First-principles data

- monoclinic GeSi2N4 in #11, -0.8% biaxial strain in the (001) plane: HSE06@PBE calculated smallest direct gap 5.065 eV
- CdZnSSe in P3m1: GW (G0W0 from PBE) calculated smallest direct gap 1.686 eV; vs lab value: Cd0.5Zn0.5S0.5Se0.5 (wurtzite, P63mc): band gap = 2.45 eV (film, 300 K, optical transmission)
- tetragonal Ru2Co3Au3 in #99, +1% uniaxial strain along [100]: MACE-MPA-0 (machine-learned potential) volume 14.6 Å³/atom
- TaMoO4, ultrathin sheet, +0.75% biaxial strain in its plane: GGA-PBEsol mean distance to the nearest neighbour 2.045 Å, height between the outermost atoms 2.372 Å, shortest distance from O to its first shell of neighbours 2.044 Å, longest distance from O to its first shell of neighbours 2.070 Å